DFT results

[DFT-PBE] La2ScAl3O9 [Cmmm]: lattice constant a = 5.324 Å, lattice constant b = 15.90 Å, lattice constant c = 3.762 Å, density = 5.712 g/cm³, mean distance to the nearest neighbour = 2.016 Å
[DFT-PBE] MgPd [Pm-3m, No. 221], fixed MgAu cell: computed band gap = 0.0 eV
[HSE06@PBE] MgCdZn₂Se₄ [Pm, No. 6]: computed smallest direct gap = 2.114 eV
[DFT-PBE] WS₂, free-standing 2D crystal, fixed WSe₂ cell: ionization energy = 5.5 eV
[SevenNet-l3i5 (machine-learned potential)] Ag₂CuBi [Pmm2, No. 25] (remark: without LO-TO splitting): top optical phonon = 145 cm-1
[MACE-MPA-0 (machine-learned potential)] Mg₆S₄TeSe [R3, No. 146]: lowest optical phonon at the zone centre (negative if imaginary) = 53.53 cm⁻¹
[PET-MAD-S 1.6 (machine-learned potential)] Ge₅Si₃ [Cm, No. 8], under biaxial strain of +3% in the (001) plane: volume = 23 Å³/atom
[optB88-vdW] InGaN₂ [P3m1, No. 156], under biaxial strain of +2% in the (10-10) plane: energy relative to the unstrained cell = 9.439 meV/atom, mean in-plane stress, positive in tension = 5.081 GPa
[DFT-r2SCAN] TiCoCu₂Al₂ [Amm2, No. 38] (remark: doubtful: it includes the strain energy of another functional's geometry): energy of formation = -0.2 eV/atom
[DFT-PBEsol] Zr₅C₂N₃ [R-3m, No. 166]: volume = 12 Å³/atom
[DFT-PBEsol] LiMg₂ [P-3m1, No. 164]: volume = 22 Å³/atom
[DFT (LDA)] Ni₆GaSi₂ [P-62m, No. 189]: density of states within about 0.2 eV of the Fermi level = 0.558 states/eV per atom
[DFT-PBE] LiCrRu₂ [Fm-3m, No. 225], under biaxial strain of -1% in the (001) plane: lowest optical phonon at the zone centre (negative if imaginary) = 112.1 cm⁻¹
[GFN1-xTB (tight binding)] Ti₅Nb₂C₃N₄ [R3m, No. 160], 4 GPa: volume = 9 Å³/atom
[GFN1-xTB (tight binding)] B₂PN, free-standing 2D crystal (remark: without LO-TO splitting): top optical phonon = 1177 cm-1
[GFN1-xTB (tight binding)] Mo₄S₇Se [Cm, No. 8] (remark: doubtful: it relaxed to a cell whose proportions differ from the given one's by over 8%): hole mass (harmonic mean over directions) = 1.236 m_e
[SevenNet-0 (machine-learned potential)] BaTiO₂S [Pm, No. 6], -1.6% [010] uniaxial strain: energy relative to the unstrained cell = 1.254 meV/atom, uniaxial stress, positive in tension = -1.381 GPa
[DFT-PBEsol] InGaAl2P4 [P3m1], -1.5% biaxial strain in the (0001) plane: energy relative to the unstrained cell = 5.526 meV/atom, mean in-plane stress, positive in tension = -2.736 GPa
[HSEsol] YAlBN₃ [P3m1, No. 156]: computed band gap = 2.7 eV
[DFT-PBE] Sr2MnCoO6 [Fm-3m]: density of states within about 0.2 eV of the Fermi level = 0.737 states/eV per atom, spin polarisation near the Fermi level = -12.23 %, largest spin moment on one atom = 2.738 μB
[DFT-PBEsol] MnFe₂Al [I4/mmm, No. 139], under biaxial strain of +0.75% in the (100) plane: net moment = 0.0 μB/atom; vs measured: unstrained MnFe2Al (Fm-3m): saturation moment per atom 0.3425 μB (2 K, spontaneous magnetization)
[DFT-PBE] SiO2 [C2], -1.5% biaxial strain in the (001) plane: volume = 17 Å³/atom; vs measured: unstrained SiO2 (P3221): volume 12.55 Å³/atom (diffraction)
[CHGNet 0.3.0+D3(BJ) (machine-learned potential)] GaAl₂N₃ [Immm, No. 71], [100] axis strained by +1.6%, remaining dimensions unchanged: energy relative to the unstrained cell = 2.825 meV/atom, uniaxial stress, positive in tension = 6.049 GPa
[PET-OMat-S (machine-learned potential)] TiSn₃S₄Te₄ [R3m, No. 160]: bulk modulus = 31 GPa
[DFT-HSE06] wurtzite AlN [P6₃mc, No. 186], under biaxial strain of +0.8% in the (10-10) plane: computed smallest direct gap = 5.481 eV; vs measured: unstrained AlN (hexagonal, P63mc): band gap 6.0 eV
[DFT-PBEsol] Hf₂TiN₂O [I4/mmm, No. 139], 8 GPa: volume = 10 Å³/atom
[HSE06@PBE] Cs₂Au₂I₃Cl₃ [Fmm2, No. 42], +1.2% [001] uniaxial strain: computed smallest direct gap = 1.031 eV
[DFT (LDA)] MnNiP [P-62m], -1.2% biaxial strain in the (0001) plane: density of states within about 0.2 eV of the Fermi level = 0.850 states/eV per atom, spin polarisation near the Fermi level = -21.00 %, largest spin moment on one atom = 1.810 μB, energy relative to the unstrained cell = 3.044 meV/atom, mean in-plane stress, positive in tension = -3.153 GPa
[PBE+U] SnCrMnO₄ [P2₁2₁2₁, No. 19]: largest spin moment on one atom = 4.610 μB
[rVV10] SnHgSeTe [R3m, No. 160]: density of states within about 0.2 eV of the Fermi level = 0.427 states/eV per atom, mean Fermi velocity = 6.910 10⁵ m/s
[PBE0@PBE] In₂Al₃BN₆ [Cm, No. 8]: computed band gap = 3.4 eV
[DFT-r2SCAN] Ti₂CTe₂ [I4/mmm, No. 139]: density of states within about 0.2 eV of the Fermi level = 0.719 states/eV per atom